Crystal  Space group  System  Theory  Volume [Å³ per atom]  lab value
orthorhombic ordered Na0.25Li1.75O  Imm2  -  HSE  10.1  -
tetragonal ordered CdS0.2Te0.8  I-4m2  -  Stillinger-Weber (force field)  32.0  -
monoclinic Cu4Hg2SiGeS8  Pm  -  GGA-PBEsol  19.1  -
hexagonal cadmium sulphide  -  +4.5% biaxial strain in the (0001) plane  r²SCAN  26.6  unstrained CdS (P63mc): volume = 25.12 Å³/atom (diffraction)